Fe3GaSi2 (space group P4/mmm), double counting: fixed, bands: r2scan, kelvin: 600; r²SCAN+DMFT at 600 K with a fixed double counting, paramagnetic, with an assumed rate for phonons (remark: with mostly assumed scattering); resistivity at 600 K by DMFT: 34.3 μΩ cm; paramagnet's Seebeck coefficient at 600 K by DMFT: -30 μV/K
rhombohedral GaLaO3(10-14); DFT (r2SCAN); ionization potential: 6.4 eV
Ag2GeO3 (space group P212121); a photodiode's simulation (drift-diffusion, with HSE06's gap and AMSET on r²SCAN's bands); photodiode bandwidth: 1.89 GHz; bandwidth-efficiency product: 1.89 GHz; saturation current density: 83.6 A/cm²; quantum efficiency at 355 nm: 100 %
TiZr3O8(105) (space group I-42m); DFT (r2SCAN); surface energy: 1.4 J/m²
K4GeSe4 (space group Pnma); r²SCAN+rVV10; density: 3.11 g/cm³; energy above competing phases: 7 meV/atom; cohesive energy: 3.25 eV/atom [lab value: K4GeSe4 (cubic): density = 3.155 g/cm³ (203 K, calculated from X-ray cell)]
body-centered cubic SF6(321); r²SCAN+rVV10 (remark: perhaps lowered by a distortion); surface energy: 0.0 J/m²
CsAs2Te4 (space group P1); r²SCAN+rVV10; net moment: 0.0 μB per atom
ZnMg2S3 (space group Cmc21), temperature: 300, grain: 20; Boltzmann equation in r²SCAN; mean lattice thermal conductivity at 300 K by the Boltzmann equation in r2SCAN: 14.47 W/(m K); lattice thermal conductivity in its worst direction at 300 K by the Boltzmann equation in r2SCAN: 13.18 W/(m K); ratio of the best direction's lattice thermal conductivity to the worst's at 300 K by the Boltzmann equation in r2SCAN: 1.23; mean width of the phonons, as a share of their frequency, at 300 K by the Boltzmann equation in r2SCAN: 0.87 %; share of the lattice thermal conductivity that is tunnelling between modes at 300 K by the Boltzmann equation in r2SCAN: 1.17 %; mean lattice thermal conductivity in r2SCAN at 300 K in grains of 20 nm: 3.72 W/(m K)
wolframite-type ScTaO4 (space group P2/c); r²SCANh; electronic permittivity: 4.42; lowest optical vibration at Γ: 118 cm⁻¹; highest vibration at Γ, with the longitudinal shift: 849 cm⁻¹
X2-Y2SiO5 (space group C2/c); hybrid DFT (HSE06); calculated band gap: 6.6 eV [lab value: optical gap = 6.69 eV (8 K)]
CsAlF4 (space group P-62m); DD-RSH-CAM with spin-orbit coupling; calculated excess of the least direct gap over the band gap by DD-RSH-CAM: 0.00 eV
MgBaTe2 (space group Pnma); ensemble Monte Carlo (on r²SCAN's valleys corrected by HSE06); mean velocity of electrons over their first 50 nm at 100 kV/cm: 0.48 10⁷ cm/s; drift velocity of electrons at 100 kV/cm: 0.49 10⁷ cm/s
MgCaBaP2 (space group Cmc21), pair: Ba Ca; PET-MAD, in a cluster expansion on structures that the potential relaxed and DFT didn't (remark: or higher); temperature of full disorder by a learned potential's cluster expansion: 4000 K
AlMnBiO5 (space group Pbam), gap: HSE06, wavelength: 589, thickness: 500; r²SCAN+U with independent particles and HSE06's gap; spread of the onset of absorption between polarisations: 0.19 eV; absorption coefficient at 589 nm: 0.00 per μm; limiting solar efficiency of a film 500 nm thick: 9.6 %; electronic permittivity by independent particles: 5.60
Sc2CuSe (space group Cmcm); DFT (r2SCAN); energy of formation: -1.0 eV per atom
half-Heusler SnCoTa, temperature: 300; DFT (r2SCAN); lattice thermal conductivity in its best direction at 300 K by the Boltzmann equation in r2SCAN: 23.20 W/(m K); mean lattice thermal conductivity with one isotope of each element at 300 K by the Boltzmann equation in r2SCAN: 23.72 W/(m K); share of the heat-carrying phonons' scattering that is by four-phonon collisions at 300 K by the Boltzmann equation in r2SCAN: 3.0 %; free path beyond which half of the heat is carried at 300 K by the Boltzmann equation in r2SCAN: 55.8 nm; lattice thermal conductivity along a at 300 K by the Boltzmann equation in r2SCAN: 23.20 W/(m K); lattice thermal conductivity along b at 300 K by the Boltzmann equation in r2SCAN: 23.20 W/(m K) [lab value: thermal conductivity = 5.7 W/(m K) (300 K, less the electrons' part)]
GaCdAsS (space group Pca21); HSE06+D3; calculated band gap: 1.8 eV
stannite ZnCu2SiTe4 (space group I-42m); r²SCAN+rVV10; static permittivity: 13
Cd3MgS4(010) (space group Pmn21); r²SCAN+rVV10; ionization potential: 6.5 eV
NaPt2Se3 (space group P63mc); strained cells' stresses (r²SCAN+rVV10); longitudinal modulus, as AMSET was given it: 68 GPa
GaKPH (space group P3m1); MPB, on r²SCAN with the gap of HSE06; least pitch of two waveguides at 1550 nm: 1587 nm
In2MgS4(100) (space group Fd-3m); DFT (r2SCAN); surface energy: 0.5 J/m²
Zr5Os (space group C2/m), (100) surface; DFT (r2SCAN); work function: 3.5 eV
hexagonal YGaO3 (space group P63cm); r²SCANh; electronic permittivity: 3.73; lowest optical vibration at Γ: 104 cm⁻¹; highest vibration at Γ, with the longitudinal shift: 742 cm⁻¹